At the PET-OMAD-S (machine-learned potential) level, rock-salt hafnium monocarbide (space group Fm-3m) (under an applied pressure of 3 GPa) shows an aggregate compressional wave velocity V_P of 5.953 km/s, a transverse wave speed c_T in a polycrystalline solid of 3.566 km/s and a Θ_D (elastic) of 511.8 K. In the lab, HfC (NaCl type, Fm-3m) at ambient pressure shows a Debye temperature of 552 K (from elastic constants). According to PBE, BaTiS3 (space group R3m) has an aggregate compressional wave velocity V_P of 4.592 km/s, a transverse wave speed c_T in a polycrystalline solid of 2.390 km/s and a Θ_D (elastic) of 280.0 K. According to MACE-MPA-0 (machine-learned potential), TiFeTe (space group F-43m) has an aggregate compressional wave velocity V_P of 5.805 km/s, a transverse wave speed c_T in a polycrystalline solid of 2.727 km/s and a Θ_D (elastic) of 360.1 K. At the MACE-MPA-0 (machine-learned potential) level, NiNaF3 (space group Pm-3m) shows an aggregate compressional wave velocity V_P of 6.239 km/s, a transverse wave speed c_T in a polycrystalline solid of 3.338 km/s and a Θ_D (elastic) of 474.9 K. According to GFN1-xTB (tight binding), rock-salt indium(III) nitride has an aggregate compressional wave velocity V_P of 5.407 km/s, a transverse wave speed c_T in a polycrystalline solid of 3.100 km/s and a Θ_D (elastic) of 421.9 K. Experimentally, InN (P63mc) has a Debye temperature of 660 K (calorimetric, fit over narrow temperature range, heat capacity Debye fit). According to MEAM (force field), Co (space group Fd-3m) has an aggregate compressional wave velocity V_P of 5.926 km/s, a transverse wave speed c_T in a polycrystalline solid of 3.218 km/s and a Θ_D (elastic) of 473.8 K. When Co (P63/mmc) is measured, the longitudinal speed of sound is 5.73 km/s (polycrystal), the transverse speed of sound is 3.04 km/s and the Debye temperature is 460 K (calorimetric). At the LDA level, Ga2AlAs3 (space group I-4m2) shows an aggregate compressional wave velocity V_P of 5.239 km/s, a transverse wave speed c_T in a polycrystalline solid of 3.035 km/s and a Θ_D (elastic) of 356.6 K. At the MACE-MPA-0 (machine-learned potential) level, LaPbAlNbO6 (space group F-43m) shows an aggregate compressional wave velocity V_P of 5.989 km/s, a transverse wave speed c_T in a polycrystalline solid of 2.799 km/s and a Θ_D (elastic) of 404.9 K. According to MACE-MPA-0 (machine-learned potential), Ag3NbS4 (space group P-43m) has an aggregate compressional wave velocity V_P of 3.070 km/s, a transverse wave speed c_T in a polycrystalline solid of 1.674 km/s and a Θ_D (elastic) of 180.9 K. According to PET-OMat-S (machine-learned potential), vacancy-ordered double perovskite rubidium hexaiodopalladate(IV) has an aggregate compressional wave velocity V_P of 1.781 km/s, a transverse wave speed c_T in a polycrystalline solid of 0.951 km/s and a Θ_D (elastic) of 91.19 K. At the SevenNet-l3i5 (machine-learned potential) level, MgCa2TeO6 (space group Fm-3m) shows an aggregate compressional wave velocity V_P of 7.277 km/s, a transverse wave speed c_T in a polycrystalline solid of 4.246 km/s and a Θ_D (elastic) of 608.0 K. At the MACE-MPA-0 (machine-learned potential) level, B2 AlRh (space group Pm-3m) (on the lattice of FeRh) shows an aggregate compressional wave velocity V_P of 6.326 km/s, a transverse wave speed c_T in a polycrystalline solid of 3.506 km/s and a Θ_D (elastic) of 485.7 K.